Calculated properties

Calculations on CuIn2 (space group P-3m1) (at 4 GPa) with PBEsol yield an a-axis lattice constant of 3.235 angstrom, a unit-cell parameter c of 6.269 angstrom, a mass density of 8.567 g cm⁻³, a nearest-neighbor distance averaged over all atoms of 2.660 angstrom, a minimum distance from In to its nearest neighbors of 2.660 angstrom and a longest In bond length in the first coordination shell of 2.660 angstrom.
Experiment gives unstrained K2As2SnS6 (P-3) a band gap of 1.89 eV (powder, diffuse reflectance). Calculations on K2As2SnS6 (space group P-3) (on the lattice of Tl2As2SnS6) with HSE06 yield a calculated Eg of 1.77 eV.
Calculations on Co4NiSi10 (space group Immm) (-0.8% biaxial strain in the (001) plane) with LDA yield a DOS within ~0.4 eV of EF of 0.293 states/eV per atom.
Calculations on TaSe2 (space group Pa-3) with r²SCAN+rVV10 yield a DOS within ~0.4 eV of EF of 0.929 states/eV per atom, an arithmetic mean of the Voigt and Reuss shear moduli of 41.90 GPa, a polycrystalline Young's modulus (Hill) of 112.4 GPa, a relative energy vs. the 2H polytype of 468.8 meV atom⁻¹, a ν_VRH of 0.341 and a longitudinal wave velocity of the polycrystalline aggregate of 4.443 km/s.